lithium radium tin selenide (Li$_2$RaSnSe$_4$) (space group I$\bar{4}$2m, No. 121)
functional: r²SCAN+D3(BJ)
volume: 27.7 Å³ per atom

lanthanum gold oxide (LaAuO$_2$) (space group R$\bar{3}$m, No. 166), under 4 GPa
functional: DFT (PBEsol)
remark: without LO-TO splitting
top optical phonon: 664 cm⁻¹

A15 wolfram, ε$_{biax}$ = +1.2% in the (110) plane
functional: DFT (PBEsol)
remark: without LO-TO splitting
top optical phonon: 250 cm⁻¹

HgMg3Te2Se2 (space group Amm2)
functional: TM
hole mass (harmonic mean over directions): 0.319 m_e
energy of mixing from HgMg3Te4 and HgMg3Se4 in the Amm2 structure: 14.15 meV/atom

cadmium mercury telluride (Cd$_3$HgTe$_4$) (space group R3m, No. 160)
functional: DFT-LDA
volume: 33.3 Å³ per atom

europium dicarbide (EuC$_2$) (space group I4/mmm, No. 139)
functional: SevenNet-0 (machine-learned potential)
volume: 17.0 Å³ per atom
observed: EuC2 (C2/c): volume = 18.70 Å³/atom (298 K, diffraction)

Ra$_4$SbP$_3$H$_4$ (space group R3m, No. 160)
functional: r2SCAN meta-GGA
volume: 28.9 Å³ per atom

lanthanum lutetium niobium oxide (LaLuNb$_2$O$_8$) (space group Cm, No. 8), ε$_{biax}$ = -1% in the (001) plane
functional: HISS
calculated smallest direct gap: 5.343 eV

Hg4MgSeTe4 (space group R3m)
functional: r2SCAN meta-GGA
remark: without LO-TO splitting
top optical phonon: 256 cm⁻¹

AgCu$_2$Al intermetallic (space group P4/mmm, No. 123)
functional: DFT (PBEsol)
bulk modulus: 140 GPa

Sr$_2$CaAg intermetallic (space group P4mm, No. 99)
functional: PBEsol+D3(BJ)
remark: doubtful
mean Fermi velocity: 3.023 10⁵ m/s

MgCdZn$_2$Se$_2$S$_2$ (space group C2, No. 5)
functional: CAM-B3LYP
volume: 23.6 Å³ per atom